DFT results

Re3P4 (P-1), neutral Re vacancy (6-fold site), 35-atom cell, Re-rich by hybrid DFT (HSE06) (remark: doubtful: it includes the strain energy of another functional's geometry) -> ΔE_f 2.14 eV
TaSi4C5 (No. 156) by HSE03 -> D(E) averaged from about 0.4 eV below to about 0.4 eV above E_F 0.164 states/eV per atom
Cd6ZnS2Se5 (No. 160) by hybrid DFT (HSE06) -> theoretical largest eigenvalue gap in the neighborhood of the Fermi level 1.600 eV, theoretical E_gap (HOMO-LUMO) 1.600 eV
Ag3AuHg4S4 (P-1) by MACE-MPA-0 (machine-learned potential) (remark: doubtful: the cell and its end members may not have kept one structure) -> alloy formation enthalpy from the C2/m parent compounds AuHgS and AgHgS -2.902 meV atom⁻¹
ScIrAl2 (No. 63) by DFT (PBEsol) -> mean atomic volume 17.0 Å³ per atom
Sc3GaO6 (No. 36), cadmium-for-gallium substitution (Cd_Ga), 1 out of 4 by r2SCAN+D3(BJ)-ATM -> total magnetization of the cell 1 μB, highest spin moment of any atom 0.369 μB
PtSSe (R-3m), sheet, 1 layer by HSE06+D3 -> energy of cleavage 0.32 J m-2
W3MoS8 (Pm), sheet, 2 layers by HSE06+D3(BJ) -> theoretical E_g^dir 2.213 eV [experiment: Mo0.25W0.75S2 (alloy, P63/mmc): band gap 2.27 eV (1 layer, 300 K, scanning tunnelling spectroscopy)]
HfGe3Si2N8 (C2/m), neutral Ge-on-Si antisite, 28-atom cell, from the pure elements by DFT (r2SCAN) -> ΔE_f 2.35 eV
HfZr2N (No. 166), (11-20) surface plane, film thickness 9.6 Å by DFT-LDA (remark: doubtful: it includes the strain energy of another functional's geometry) -> surface formation energy 2.18 J m-2
Au2Pd3Sn2 (No. 12) by hybrid DFT (HSE06) -> theoretical band gap 0.00 eV
MnRhNiGa (F-43m), neutral Mn vacancy, 32-atom cell, from the pure elements by DFT (r2SCAN) -> ΔE_f 1.85 eV
Hf6FeSe2 (No. 157), neutral missing selenium atom (v_Se), 27-atom supercell, referenced to the pure elements by DFT (r2SCAN) -> ΔE_f 4.25 eV
ZrGe2Si3N8 (No. 44), carbon-for-nitrogen substitution (C_N) (next to 1 Ge and 3 Si), 1 out of 16 by hybrid DFT (HSE06) -> theoretical largest eigenvalue gap in the neighborhood of the Fermi level 1.818 eV, theoretical E_gap (HOMO-LUMO) 0.000 eV, total magnetization of the cell 1 μB, highest spin moment of any atom 0.320 μB
KTl2TaSe4 (I-42m) by DFT (PBEsol) -> formation energy -0.70 eV atom⁻¹
3R-WS2 (No. 160), two-dimensional crystal, 2 layers thick by rev-vdW-DF2 -> theoretical band gap 1.42 eV [experiment: WS2 (3-layer polytype, R3m): optical gap 1.7 eV (nanostructure, 2 layers, photoluminescence)]